Computed values

With DFT (PBE), we obtain for W3Pd8Ni12Si6 (tungsten palladium nickel silicide) in Fm-3m a magnetic moment of 0.00 μB per atom. Calculations on lead metagermanate in Cm (+2% axial strain along [100] at fixed cross-section) with DFT-LDA yield an energy relative to the unstrained cell of 0.431 meV/atom and a uniaxial stress, positive in tension of 0.874 GPa. With hybrid DFT (HSE06), we obtain for Sr2TiSnO6 in Fm-3m a computed smallest direct gap of 4.822 eV. With PBE+rVV10L, we obtain for VPt2Se6 in C2/m (-1.5% biaxial strain in the (001) plane) a density of states within about 0.2 eV of the Fermi level of 0.456 states/eV per atom, a spin polarisation near the Fermi level of 66.83 % and a largest spin moment on one atom of 1.419 μB. With MEAM (force field), we obtain for CoFe intermetallic in R-3m (+0.75% strain applied along the [0001] axis) a volume of 11.6 Å³ per atom. As measured, unstrained CoFe (Pm-3m) has a volume of 11.66 Å³/atom (diffraction). Calculations on InB2N3 in Fmm2 with vdW-DF-cx yield a computed smallest direct gap of 2.857 eV. Calculations on InAlO3 (indium aluminum oxide) in P63/mmc with HSE06@PBE yield a computed smallest direct gap of 4.081 eV. Calculations on HfZr2SiO8 in I-4 (at a pressure of 20 GPa) with HSE06@PBE yield a computed smallest direct gap of 6.492 eV. With PBEsol+D3, we obtain for AuSn3 in Pm-3m (remark: doubtful) a density of states within about 0.2 eV of the Fermi level of 0.285 states/eV per atom and a mean Fermi velocity of 11.42 10⁵ m/s. Calculations on Cu4OS in P-43m with DFT (PBEsol) (remark: without LO-TO splitting) yield a highest zone-center phonon of 603 cm⁻¹. With DFT-LDA, we obtain for Si5C4Ge in P3m1 a volume of 12.1 Å³ per atom. Calculations on GeSi2O6 in C2 with DFT (PBE) yield a shear modulus (Hill average) of 36.01 GPa and a Young's modulus (Hill average) of 81.56 GPa.